First-principles data

alpha-VIr (Cmmm) was studied in DFT (LDA) (remark: without LO-TO splitting), where its highest optical phonon frequency at Γ equals 342 cm-1.
WReS3Te (P3m1) (+1.12% shear strain between [0001] and [1-100]) was studied in r²SCAN+D3(BJ) (remark: without LO-TO splitting), where its highest optical phonon frequency at Γ equals 433 cm-1.
TaMo2Si2C5 (P3m1) was studied in DFT-r2SCAN (remark: without LO-TO splitting), where its highest optical phonon frequency at Γ equals 810 cm-1.
Within PET-OMat-S+D3(BJ) (machine-learned potential), AgBS2 (C2/c) (remark: without LO-TO splitting) is found to have a highest optical phonon frequency at Γ of 799 cm-1.
LaWF6 (Fm-3m) (keeping the ScWF6 lattice) was studied in SevenNet-0 (machine-learned potential) (remark: without LO-TO splitting), where its highest optical phonon frequency at Γ equals 942 cm-1.
Ba3HfZrTiO9 (P3m1) (+2% (0001) biaxial strain, out-of-plane dimension fixed) was studied in DFT-PBEsol (remark: without LO-TO splitting), where its highest optical phonon frequency at Γ equals 740 cm-1.
Within DFT-r2SCAN, ordered MnIn0.5Ga0.5 (P4/mmm) (remark: without LO-TO splitting) is found to have a highest optical phonon frequency at Γ of 210 cm-1.
PtIrAl2 (I-4m2) was studied in SevenNet-l3i5 (machine-learned potential) (remark: without LO-TO splitting), where its highest optical phonon frequency at Γ equals 295 cm-1.
Within DFT-PBEsol, TaAlC2 (P4/mmm) (keeping the HfAlC2 lattice) (remark: without LO-TO splitting) is found to have a highest optical phonon frequency at Γ of 560 cm-1.
Within DFT-PBEsol, CsMgZn3As3 (Pmm2) (remark: without LO-TO splitting) is found to have a highest optical phonon frequency at Γ of 308 cm-1.
Within DFT-PBEsol, FeHfF6 (R-3m) (remark: without LO-TO splitting) is found to have a highest optical phonon frequency at Γ of 640 cm-1.
Mn3Pb (P6_3/mmc) was studied in DFT-HSE06 (remark: without LO-TO splitting), where its highest optical phonon frequency at Γ equals 201 cm-1.
As measured, unstrained GeO2 (P3121) has a highest zone-centre phonon of 960 cm⁻¹ (Raman). Within PET-OMAD-S (machine-learned potential), alpha-quartz GeO2 (P3121) (+3% biaxial strain in the (0001) plane, other dimensions held) (remark: without LO-TO splitting) is found to have a highest optical phonon frequency at Γ of 904 cm-1.
Within SG4, ordered CdS0.2Te0.8 (I-4) (remark: without LO-TO splitting) is found to have a highest optical phonon frequency at Γ of 258 cm-1.
Ta2WTiC4 (Amm2) was studied in PET-OMat-S (machine-learned potential) (remark: without LO-TO splitting), where its highest optical phonon frequency at Γ equals 645 cm-1.
Within DFT-PBEsol, TaRhCoZn (I-4m2) (P = 20 GPa) (remark: without LO-TO splitting) is found to have a highest optical phonon frequency at Γ of 264 cm-1.